DFT results

Calculations on Li2SrSnS4 [I-42m] with HSE06@PBE yield a calculated smallest direct gap of 3.561 eV. When Li2SrSnS4 (I-42m) is measured, the band gap is 3.1 eV (tetragonal).
With GW (G₀W₀@PBE), we obtain for monoclinic SnPtS4 [C2/m] a calculated smallest direct gap of 2.029 eV.
Calculations on BaCdN2C2S2Cl2 [Pm] (on the lattice of BaPbN2C2S2Cl2) with HSE06@PBE yield a calculated smallest direct gap of 2.915 eV.
Calculations on orthorhombic ordered W0.75Mo0.25Se2 [Imm2] ([001] axis strained uniaxially by -3%) with rVV10 yield a calculated smallest direct gap of 1.113 eV.
With PBE0, we obtain for wurtzite CdS [P63mc] a calculated smallest direct gap of 2.866 eV. As measured, it has a band gap of 2.5 eV.
Calculations on a two-dimensional (2D) nanosheet of MoSTe (uniaxial ε = +1% along the shortest lattice translation) with DFT (PBE) yield a calculated smallest direct gap of 1.364 eV.
Calculations on 2H-WSSe with DFT-LDA yield a calculated smallest direct gap of 1.699 eV. Experiment gives WSSe (alloy, P63/mmc) an optical gap of 1.77 eV (1 layer, micro-photoluminescence peak).
Calculations on trigonal InAl2P3 [P3m1] with HSE06 hybrid DFT yield a calculated smallest direct gap of 2.962 eV.
With HSE06 hybrid DFT, we obtain for rhombohedral ordered Ge0.25Si0.75 [R3m] (under biaxial strain of +3% in the (0001) plane, other dimensions fixed) a calculated smallest direct gap of 1.118 eV.
Calculations on cubic TiO2 [Fm-3m] with DFT-LDA yield a calculated smallest direct gap of 1.857 eV. As measured, TiO2 (anatase, I41/amd) has a smallest direct gap of 3.5 eV.
With GW (G₀W₀@PBE), we obtain for trigonal ordered Ga0.5Al0.5N [P3m1] ((0001)-plane biaxial strain: +2%) a calculated smallest direct gap of 3.956 eV.
Calculations on rhombohedral ordered GaSe0.75S0.25 [R3m] ((0001)-plane biaxial strain: -1.6%) with r2SCAN meta-GGA yield a calculated smallest direct gap of 1.771 eV.
With rSCAN, we obtain for monoclinic GeCSe4 [Cc] (under +1.12% shear between [100] and [010]) a calculated smallest direct gap of 1.431 eV.
With r2SCAN meta-GGA, we obtain for trigonal ordered LiCl0.5Br0.5 [P3m1] ((0001)-plane biaxial strain: -1%) a calculated smallest direct gap of 5.780 eV.
With MS2, we obtain for rhombohedral YAlO3 [R32] a calculated smallest direct gap of 4.621 eV.
With DFT (PBEsol), we obtain for trigonal CaCO3 [P321] a calculated smallest direct gap of 5.195 eV.